First-principles data

Hf2W3N5 in I4/mmm, tetragonal
functional: rSCAN
heat of formation: -0.8 eV/atom

MoSeTe in P6_3mc, hexagonal
functional: rVV10
heat of formation: -0.4 eV/atom

TiO2 in P42/nmc
functional: PBEsol
heat of formation: -3.0 eV/atom
experiment: TiO2 (rutile, P42/mnm): formation enthalpy -945 kJ/mol (298.15 K)

Mn2Ni2N in Cmmm, orthorhombic
functional: PBEsol
remark: doubtful: it includes the strain energy of another functional's geometry
heat of formation: -0.1 eV/atom

SrGd2ZnSe5 in I4/mcm, tetragonal
functional: PBE+U
heat of formation: -1.8 eV/atom

ZrTe2 in P-3m1
functional: PBE+D3(BJ)
heat of formation: -0.9 eV/atom
experiment: formation enthalpy -294.1 kJ/mol (powder, 298.15 K, fluorine combustion calorimetry)

Ba2SrZr3O9 in Cmmm
functional: PW91
remark: doubtful: it includes the strain energy of another functional's geometry
heat of formation: -3.3 eV/atom

Pb3ZrNb2O9 in Pmm2, orthorhombic
functional: PBE
heat of formation: -2.2 eV/atom